{"compound": "rhombohedral In2Al5P3As4", "space_group": "R3m", "system": "uniaxial strain ε = -3% along [0001]", "method": "DFT-PBEsol", "strain energy [meV/atom]": 8.032, "σ (uniaxial, tension positive) [GPa]": -3.658}
{"compound": "cubic intermetallic Li2CuBi", "space_group": "F-43m", "method": "PET-OMat-S (machine-learned potential)", "lowest zone-centre optic mode frequency (negative when imaginary) [cm^-1]": 104.0}
{"compound": "cubic intermetallic ScAu4Al", "space_group": "F-43m", "method": "SevenNet-0 (machine-learned potential)", "remark": "without LO-TO splitting", "ω_max(Γ) [cm^-1]": 258}
{"compound": "3R-WS2", "space_group": "R3m", "system": "+4.5% biaxial strain in the (0001) plane", "method": "DFT (LDA)", "strain energy [meV/atom]": 61.57, "⟨σ_∥⟩ (tension positive) [GPa]": 12.23}
{"compound": "ilmenite-type zinc metagermanate", "experiment": "a = 4.957, c = 13.86 Å (ilmenite type, high-pressure phase)", "method": "DFT-r2SCAN", "lattice constant a [angstrom]": 4.966, "length of lattice vector c [angstrom]": 13.85, "mass density [g cm⁻³]": 6.264, "nearest-neighbor distance averaged over all atoms [angstrom]": 1.896, "shortest O–neighbor distance in the first coordination shell [angstrom]": 1.871, "longest O–neighbour distance in the first coordination sphere [angstrom]": 1.993}
{"compound": "monoclinic vanadium titanium tungsten silicide VTiWSi6", "space_group": "P2", "method": "DFT-r2SCAN", "mean V-site bond distance (CN = 10) [angstrom]": 2.607}
{"compound": "hexagonal intermetallic SrHfCu4Al2", "space_group": "P-6m2", "method": "r2SCAN+SOC", "near-Fermi-level density of states (DOS, window half-width ≈ 0.2 eV) [states/eV per atom]": 0.465}
{"compound": "chalcopyrite cadmium germanium arsenide", "method": "DFT (LDA)", "mean atomic volume [Å³/atom]": 24.3}
{"compound": "tetragonal intermetallic Pt4Ni6LiAu", "space_group": "I4/mmm", "method": "TM", "near-Fermi-level density of states (DOS, window half-width ≈ 0.4 eV) [states/eV per atom]": 1.150, "spin polarization ratio near the Fermi energy [%]": -43.12, "largest local magnetic moment (spin contribution) [μ_B]": 0.744}
{"compound": "hexagonal intermetallic MgScRu", "space_group": "P-62m", "method": "DFT-r2SCAN", "mean atomic volume [Å³/atom]": 17.8}
{"compound": "monoclinic CdMg3ZnS2Te3", "space_group": "Cm", "system": "-2.4% equibiaxial strain in (001), other strain components zero", "method": "DFT-PBEsol", "strain energy [meV/atom]": 10.79, "⟨σ_∥⟩ (tension positive) [GPa]": -2.717}
{"compound": "orthorhombic aluminum indium nitride AlIn2N3", "space_group": "Imm2", "method": "DFT-PBEsol", "mean atomic volume [Å³/atom]": 13.6}
{"compound": "tetragonal ordered AlAs0.5Sb0.5", "space_group": "I-42d", "method": "TASK", "remark": "doubtful", "effective mass of electrons [m0]": 0.32}
{"compound": "Sc3GaO", "space_group": "P63/mmc", "method": "MACE-MPA-0 (machine-learned potential)", "G_Hill [GPa]": 45.26, "isotropic Young's modulus in the Voigt–Reuss–Hill (VRH) scheme [GPa]": 116.5, "C11 [GPa]": 197.9, "C12 [GPa]": 48.50, "C13 [GPa]": 37.44, "C33 [GPa]": 177.2}
{"compound": "tetragonal silver cadmium zirconium oxide Ag2CdZrO4", "space_group": "I-4", "method": "MACE-MPA-0 (machine-learned potential)", "B_0 [GPa]": 65}
{"compound": "tetragonal copper mercury titanium sulfide Cu2HgTiS4", "space_group": "I-42m", "method": "AM05", "lowest zone-centre optic mode frequency (negative when imaginary) [cm^-1]": 41.17}
{"compound": "scheelite-type calcium molybdate", "space_group": "I41/a", "experiment": "band gap = 3.79 eV (tetragonal scheelite, powder, UV-vis diffuse reflectance)", "method": "DFT-HSE06", "theoretical direct band gap [eV]": 5.066}
{"compound": "monoclinic lanthanum niobium selenide LaNbSe4", "space_group": "C2/c", "method": "DFT-r2SCAN", "mean atomic volume [Å³/atom]": 26.9}
{"compound": "monoclinic Ga4AlInAs2Sb4", "space_group": "C2", "method": "DFT-PBEsol", "G_Hill [GPa]": 30.26, "isotropic Young's modulus in the Voigt–Reuss–Hill (VRH) scheme [GPa]": 76.52, "highest Gamma-point phonon wavenumber of the calculated cell [cm^-1]": 326.9, "ΔH_mix relative to Ga2AlAsSb2 (Imm2) and Ga2InAsSb2 (Imm2) [meV/atom]": -0.149, "ν_H": 0.264, "Vickers hardness (empirical model) [GPa]": 4.570}
{"compound": "MgSnN2", "space_group": "I-42d", "system": "-2% uniaxial strain along [100]", "experiment": "unstrained MgSnN2 (alloy, Fm-3m): band gap = 2.3 eV", "method": "DSH", "theoretical electronic band gap [eV]": 2.41}
{"compound": "orthorhombic SrCaMgAsSb", "space_group": "Cmc21", "method": "DFT-PBEsol", "B_0 [GPa]": 40}
{"compound": "rutile-type ruthenium(IV) oxide", "system": "-1.5% (001) biaxial strain", "method": "DFT-HSE06", "near-Fermi-level density of states (DOS, window half-width ≈ 0.2 eV) [states/eV per atom]": 0.173, "strain energy [meV/atom]": 7.353, "⟨σ_∥⟩ (tension positive) [GPa]": -7.836}
{"compound": "HfTiAu2", "space_group": "P4mm", "system": "-1.5% biaxial strain in the (001) plane", "method": "HSE12", "near-Fermi-level density of states (DOS, window half-width ≈ 0.2 eV) [states/eV per atom]": 0.344, "Fermi velocity averaged over the Fermi surface [10⁵ m/s]": 6.337, "strain energy [meV/atom]": 5.614, "⟨σ_∥⟩ (tension positive) [GPa]": -3.331}
{"compound": "orthorhombic zirconium hafnium nitride Zr2HfN3", "space_group": "Immm", "method": "DFT-PBEsol", "remark": "without LO-TO splitting", "ω_max(Γ) [cm^-1]": 517}
{"compound": "tetragonal intermetallic IrAuSn4", "space_group": "P4/mmm", "method": "PET-OMat-S (machine-learned potential)", "G_Hill [GPa]": 15.86, "isotropic Young's modulus in the Voigt–Reuss–Hill (VRH) scheme [GPa]": 44.56, "C11 [GPa]": 98.89, "C12 [GPa]": 76.18, "C13 [GPa]": 63.03, "C33 [GPa]": 99.35}
{"compound": "orthorhombic HfTeH2", "space_group": "Pmn21", "method": "DFT-HSE06", "mean atomic volume [Å³/atom]": 13.7}
{"compound": "rhombohedral BeZn4S3Se2", "space_group": "R3m", "method": "DFT-PBEsol", "effective mass of electrons [m0]": 0.16}
{"compound": "monoclinic Y4AsP2Se", "space_group": "P2/m", "method": "BEEF-vdW", "enthalpy of formation [eV/atom]": -1.72}
{"compound": "NiAs-type AlP", "space_group": "P63/mmc", "system": "at 2 GPa", "method": "DFT-PBEsol", "remark": "without LO-TO splitting", "ω_max(Γ) [cm^-1]": 444}
{"compound": "BaSbO3", "space_group": "R-3", "method": "MGGAC", "effective mass of electrons [m0]": 0.31}
{"compound": "Sr2CaO3", "space_group": "P-3m1", "method": "PET-OMAD-S (machine-learned potential)", "lowest zone-centre optic mode frequency (negative when imaginary) [cm^-1]": 95.32, "directionally averaged lattice thermal conductivity κ_L at 300 K [W m-1 K-1]": 5.698, "κ_L (⊥ c, 300 K) [W m-1 K-1]": 5.770, "κ_ph ∥ c at 300 K [W m-1 K-1]": 5.553, "orientation-averaged phonon thermal conductivity at 300 K for isotopically pure material [W m-1 K-1]": 5.714}
{"compound": "KAsTe2", "space_group": "R3m", "method": "PET-OMAD-S (machine-learned potential)", "G_Hill [GPa]": 14.26, "isotropic Young's modulus in the Voigt–Reuss–Hill (VRH) scheme [GPa]": 36.98, "C11 [GPa]": 47.66, "C12 [GPa]": 23.39, "C13 [GPa]": 19.85, "C33 [GPa]": 51.85}